[HSE06] ScPdSb, (110) film, about 9 Å thick (on the ordered crystal's own axes): calculated bandgap energy = 0.38 eV
[PBEsol] ordered Si0.5Ge0.5O2 in I4_1md, (110) facet, film thickness 4.3 Å: E_vac − E_VBM = 8.70 eV
[PBEsol] ordered KCl0.75Br0.25 in R-3m, neutral Br vacancy (VBr), +1% equibiaxial strain in (0001) ∥ cubic {111}, supercell size: 32 atoms: maximum local spin moment = 0.015 μB
[PBE+D3(BJ)] stishovite (SiO2) in P4_2/mnm, (001) facet, film thickness 12.1 Å: E_vac − E_VBM = 6.71 eV; vs experiment: SiO2 (amorphous): ionisation energy 9.4 eV
[PBEsol] ordered W0.5Mo0.5O3 in P4cc, neutral W vacancy (VW), 32-atom supercell: net magnetic moment of the simulation cell (spin only) = 6 μB
[LDA] ordered InP0.5Sb0.5 in P3m1, (11-20) facet, film thickness 6.5 Å: average nearest-neighbour interatomic distance = 2.580 Å, z_max − z_min of the slab's atomic positions = 5.126 Å, minimum distance between any two atoms = 2.486 Å
[PBE] CoNiAl2 in Fm-3m, Ag substituting for Co, 1 in 8: average DOS within approximately ±0.4 eV of the Fermi level = 0.541 states/eV per atom, electron spin polarization in an energy window around E_F = -14.25 %, net magnetic moment of the simulation cell (spin only) = 4.448 μB, maximum local spin moment = 0.586 μB
[GFN1-xTB (tight binding)] Ge3C2 in Cm (remark: doubtful: it relaxed to a cell whose proportions differ from the given one's by over 8%): average DOS within approximately ±0.4 eV of the Fermi level = 0.162 states/eV per atom
[MACE-MPA-0 (machine-learned potential)] sinoite (Si2N2O), neutral Si self-interstitial (Si_i), pure-element reservoirs, 40-atom supercell: E_f = 4.31 eV
[PBE] Sn4As3 in R-3m, Cd substituting for Sn (CdSn) (3-fold site), 1 out of 16: cell parameter a = 4.126 Å, unit cell dimension c = 36.84 Å, mean distance between the dopant and its 3 nearest neighbours = 2.824 Å, relative change in volume per atom = -1.028 %
[PBE] Hf5NbN6 in C2/m, (100) facet, film thickness 9.5 Å: WF = 3.08 eV
[PBEsol] LiO in P-62m, N substituting for O (NO) (site 2 of 2), 1 out of 18: net magnetic moment of the simulation cell (spin only) = 1 μB, maximum local spin moment = 0.403 μB
[LDA] Cs5KCl6 in C2/m: bulk modulus K = 25 GPa
[r2SCAN+D3(BJ)] HfTiSe2Te2 in P3m1, neutral Hf-on-Ti antisite, 24-atom cell: average outward movement of the atoms coordinating the defect site = 0.066 Å, maximum atomic displacement in the host lattice = 0.078 Å
[r2SCAN+rVV10] NbWMo2 in Cmm2, (010) facet, film thickness 9.1 Å: surface energy γ = 3.30 J m⁻²
[PBEsol] wurtzite AlN in P63mc, (10-10) surface, 10.8 Å film (remark: doubtful: it includes the strain energy of another functional's geometry): surface energy γ = 2.27 J m⁻²
[PBEsol] CoCuAl2 in P4/mmm, (110) facet, film thickness 8.1 Å: average DOS within approximately ±0.2 eV of the Fermi level = 0.524 states/eV per atom, electron spin polarization in an energy window around E_F = -8.18 %, maximum local spin moment = 0.320 μB
[SCAN] NaCl-type SnSe, (110) facet, film thickness 12.6 Å: CBM depth below vacuum = 3.84 eV; vs experiment: SnSe (orthorhombic (GeS-type, Pnma)): electron affinity 4.03 eV ((100) face, photoemission plus optical absorption)
[PBE] AlAs, (110) facet, film thickness 6.1 Å: E_vac − E_VBM = 5.36 eV; vs experiment: AlAs (F-43m): ionisation energy 6 eV
[r2SCAN] HfO2 in P4_2/nmc, (100) facet, film thickness 7.2 Å: E_vac − E_VBM = 6.22 eV
[PET-OMat-S (machine-learned potential)] Pt3Li2 in C2/m: mean atomic volume = 14.3 Å3/atom
[PBEsol] LiP5 in Pna2_1 (remark: doubtful: it includes the strain energy of another functional's geometry): ΔH_f = -0.21 eV atom⁻¹
[PBE] MgHfN2 in I-42d, Al substituting for Hf (AlHf), 1 out of 8: calculated maximum bandgap in the neighbourhood of the Fermi energy = 2.540 eV, calculated E_gap (HOMO-LUMO) = 0.000 eV
[PBE] Sr5Si3 in Fmmm: cell parameter a = 11.41 Å, cell length b = 11.41 Å, unit cell dimension c = 15.89 Å